{"compound": "tetragonal Mo2 Ta1", "space_group": "I4/mmm", "method": "PBE", "volume [Å³/atom]": 16.5}
{"compound": "cubic Al1 Cu1 Mo1 W1", "space_group": "F-43m", "method": "LDA", "volume [Å³/atom]": 14.1}
{"compound": "MgO", "space_group": "Fm-3m", "system": "at 4.5 GPa", "measured": "MgO (Fm-3m) at ambient pressure: volume = 9.34 Å³/atom (diffraction)", "method": "r²SCAN+D4", "volume [Å³/atom]": 8.9}
{"compound": "zinc-blende GaSb", "space_group": "F-43m", "system": "-2% biaxial strain in the (001) plane", "method": "r2SCAN", "volume [Å³/atom]": 28.2}